PET-OMat-S (machine-learned potential) gives Ga6InAlSb8 (space group F-43m) a bulk modulus of 41 GPa.
GFN1-xTB (tight binding) gives Si3GeC2 (space group Pm) a bulk modulus of 133 GPa.
rev-vdW-DF2 gives MoWSe2Te2 (space group P-6m2) a bulk modulus of 46 GPa.
PET-OMat-S (machine-learned potential) gives Li4NI (space group R-3m) a bulk modulus of 35 GPa.
PET-OMat-S (machine-learned potential) gives BiAlNi2 (space group Pmn2_1) a bulk modulus of 108 GPa.
PET-MAD-S 1.6 (machine-learned potential) predicts that Bi4LaMg4Na (space group P2/m) has a bulk modulus of 35 GPa.
SevenNet-l3i5 (machine-learned potential) predicts that ScGa2AlN4 (space group Cm) has a bulk modulus of 207 GPa.
PBEsol predicts that Cs5Sr2Sb3 (space group I4/mmm) has a bulk modulus of 16 GPa.
PBEsol predicts that La4Pt4BiSb3 (space group P-43m) has a bulk modulus of 94 GPa.
BLYP gives BaPbZr2O6 (space group Pmm2) a bulk modulus of 112 GPa.
GFN1-xTB (tight binding) predicts that In2GaAlP4 (space group Cm) has a bulk modulus of 71 GPa.
r2SCAN gives SnGeO4 (space group Pmmm) a bulk modulus of 231 GPa.
MACE-MPA-0 (machine-learned potential) predicts that Zn2GeSiN4 (space group Pc) has a bulk modulus of 180 GPa.
PET-OMat-S (machine-learned potential) gives chromium(III) tantalate (space group Cmmm) a bulk modulus of 204 GPa. As measured, CrTaO4 (alloy, P42/mnm) has a bulk modulus of 181 GPa.
PBEsol predicts that AlGa3SbPAs2 (space group Pm) has a bulk modulus of 68 GPa.
PET-MAD-S 1.6 (machine-learned potential) gives Ga3InAs2Sb2 (space group P3m1) a bulk modulus of 52 GPa.